Calculated properties

compound & space group & system & theory & remark & cell volume per atom [Å^3/atom] & measured \\
\hline
ordered Hf0.5Zr0.5Co2 & F-43m & - & r2SCAN & - & 13.2 & - \\
ordered Al0.5In0.5O & I4mm & - & OFR2 & - & 15.0 & - \\
HfTaNbC2 & Imm2 & +1% biaxial strain in the (001) plane & HSE06 & - & 13.9 & - \\
MoO3 & R-3c & - & PET-OMat-S (machine-learned potential) & - & 13.6 & MoO3 (Pnma): volume = 12.68 Å³/atom (diffraction) \\
rubidium hexachloroplumbate (Rb2PbCl6) & P-3m1 & - & HISS+SOC & - & 31.1 & Rb2PbCl6 (Fm-3m): volume = 29.46 Å³/atom (diffraction) \\
delafossite LaCuO2 & - & uniaxial strain ∥ [11-20]: +3% & HSE06 & - & 18.3 & unstrained LaCuO2 (R-3m): volume = 18.10 Å³/atom (diffraction) \\
BaPdCuGa & R3m & -1.5% (0001) biaxial strain & r2SCAN & - & 22.9 & - \\
luzonite Cu3AsS4 & - & uniaxial strain ∥ [100]: +3% & r2SCAN & - & 18.3 & unstrained Cu3AsS4 (Pmn21): volume = 18.46 Å³/atom (diffraction) \\
YPt2Al3 & P6/mmm & - & vdW-DF3-opt2 & - & 17.4 & - \\
Ca2MgPd2 & Immm & +1.6% (001) biaxial strain & PET-OMAD-S (machine-learned potential) & - & 22.5 & - \\
Sr3Ca3CoCu2Al3 & Cm & - & SG4 & - & 29.9 & - \\
La5Ag & P4/mmm & - & r2SCAN & - & 33.5 & - \\
CdZn2Te3 & Cmc2_1 & - & PBEsol & - & 29.9 & - \\
ZrSc2Pt3Pd3In3 & Imm2 & +1% biaxial strain in the (100) plane & HSE06 & - & 17.8 & - \\
Ti2N2S & I4/mmm & - & PBEsol & - & 16.4 & - \\
Cd2MnS3 & P6_3mc & - & MACE-MPA-0 (machine-learned potential) & not the ground state & 25.0 & - \\
Ga4AlN4As & I-4m2 & - & HISS+SOC & - & 12.7 & - \\
antiperovskite Ca3SnO & Pm-3m & +2.25% (110) biaxial strain & optPBE-vdW & - & 23.5 & unstrained Ca3SnO (Pm-3m): volume = 22.59 Å³/atom (diffraction) \\
Mg2CuInS4 & I-42m & - & r2SCAN & - & 21.9 & - \\
Sc2Bi3Sb3S12 & R3 & - & PBEsol & - & 25.2 & - \\
Hf3InN & Pm-3m & - & r2SCAN+rVV10 & - & 17.5 & - \\
ScIn2AuO6 & P-1 & - & r2SCAN & - & 12.1 & - \\
Ga2SiS & I-42d & +1% uniaxial strain along [100] & PBEsol & - & 21.4 & - \\
L12 Pt3Sn & - & +1% (111) biaxial strain & HSE06 & - & 16.3 & unstrained Pt3Sn (Pm-3m): volume = 16.00 Å³/atom (diffraction) \\